Simulation summary

Formula, Symmetry, Method, Remark, Magnetization M [μ_B/atom], lab value
Ba2BiSbO6, R-3, r2SCAN, -, 0.00, -
SnTa2O6, P-31m, r2SCAN, -, 0.00, -
CoTiTe, F-43m, LDA, -, 0.00, -
Li2Zn2InGa5As8, Pmm2, PBEsol, -, 0.00, -
Mo2Te3Se, P63/mmc, r2SCAN+rVV10, -, 0.00, -
GaGe2Si4As, I-42m, r2SCAN, -, 0.00, -
ScTe2, P-3m1, r2SCAN+D4, -, 0.00, -
Ni2Cu2H3, Cmmm, r2SCAN, -, 0.00, -
Mg2PtAuSnSb, R3m, r2SCAN+rVV10, -, 0.00, -
FeNi2, Pnma, r2SCAN, -, 1.50, "FeNi2 (alloy, Fm-3m): saturation moment per atom = 1.444 μB (2 K, SQUID)"
La4O4(SeO3)Se, P-1, r2SCAN, -, 0.00, -
Sc2FeC2, I4/mmm, r2SCAN, -, 0.00, -
MgZrH4, R3m, r2SCAN, -, 0.00, -
beta-silver aluminate, -, r2SCAN+rVV10, -, 0.00, -
K2RuSn4, I4/mcm, r2SCAN, the magnetic order is undecided, 0.06, -
SiPF7, P2_13, r2SCAN, -, 0.00, -